DFT results

r²SCAN+U predicts that maricite sodium manganese phosphate has a largest atomic moment of 4.19 μB, a magnetisation of 0.00 T and a lead of parallel spins over the best other order of -5 meV per magnetic atom.
DFT-PBE predicts that EuBi2O4Cl [P4/mmm] has a largest atomic moment of 6.01 μB, a magnetisation of 0.00 T and a lead of parallel spins over the best other order of -6 meV per magnetic atom.
r²SCAN+U+rVV10 gives InVBr3 [R-3c, No. 167] a largest atomic moment of 2.58 μB, a magnetisation of 0.00 T and a lead of parallel spins over the best other order of -16 meV per magnetic atom.
DFT-r2SCAN predicts that NiCr2S4 [I41md, No. 109] has a largest atomic moment of 2.67 μB and a magnetisation of 0.39 T. Experiment gives NiCr2S4 (C2/m) an ordered moment of 1.57 μB (for Cr, 1.8 K, powder neutron diffraction).